Calculated properties

Task: estimate the r2SCAN result for a 2D form of Bi2Sb4Te6Se3.
Answer: electron affinity 4.52 eV

Task: estimate the LDA result for a neutral vacant indium site (site 1 of 3) in ordered In0.75Al0.25P0.75As0.25 (space group Pm, No. 6) (32-atom cell) (remark: doubtful: the moment doesn't fit the electron count, so bands are partly filled on this k-mesh).
Answer: net spin moment of the cell 1.164 μB and largest spin moment on one atom 0.540 μB

Q: What does PBE give for tetragonal tungsten silicide(0 0 1) surface (3.9 Å film) (remark: doubtful: it includes the strain energy of another functional's geometry)?
A: The surface energy is 2.42 J/m².

Q: What does rev-vdW-DF2 give for a neutral antimony-on-tellurium antisite in LiSbTe2 (space group P-3m1, No. 164) (36-atom cell, from the pure elements) (remark: doubtful)?
A: The defect formation energy is 0.76 eV.

Task: estimate the r2SCAN result for a neutral hydrogen interstitial in C15 Laves phase TaV2 (24-atom cell, V-rich).
Answer: defect formation energy -0.80 eV

Q: What does PW91 give for the (11-20) surface of Y2In (space group P63/mmc) (10.6 Å film)?
A: The work function is 3.47 eV.

Q: What does PBE give for a neutral aluminum self-interstitial in WAl12 (space group Im-3, No. 204) (26-atom cell, Al-rich)?
A: The defect formation energy is 2.09 eV.

Q: What does PBEsol give for Fe4RhCo3 (space group P4/mmm, No. 123)?
A: The lattice constant a is 4.013 Å and the lattice constant c is 5.729 Å.

Q: What does MS2 give for PdSe (palladium monoselenide) (space group P6_3/mmc, No. 194)?
A: The density of states within about 0.2 eV of the Fermi level is 0.475 states/eV per atom and the mean Fermi velocity is 4.532 10⁵ m/s.

Task: estimate the PBE0 result for Sr2TiSnO6 (space group I4/m).
Answer: calculated band gap 5.26 eV

Q: What does PBEsol give for zinc-blende silver monochloride?
A: The volume is 25.5 Å³ per atom.
Measurements on AgCl (Fm-3m) find a volume of 21.33 Å³/atom (diffraction).

Q: What does PBEsol give for Ni3In2Bi2(0 0 1) surface (space group C2/m, No. 12) (15.4 Å film)?
A: The surface energy is 0.71 J/m².

Q: What does PBE+D3(BJ) give for a 2D form of SnPtSe4 (space group C2/m, No. 12) (3 layers)?
A: The electron affinity is 4.91 eV.

Q: What does r2SCAN give for the (0 0 1) face of Ag (metallic silver) (space group Fm-3m, No. 225) (10.3 Å film)?
A: The density of states within about 0.2 eV of the Fermi level is 0.245 states/eV per atom.

Task: estimate the HSE06@PBE result for InGa2As3(0 1 0) surface (space group Cmc2_1, No. 36) (3.5 Å film).
Answer: ionization potential 5.62 eV

Q: What does PBE+D4 give for ordered Mg0.5Zn0.5Br2 (space group P2/m, No. 10)?
A: The hole mass (harmonic mean over directions) is 1.123 m_e.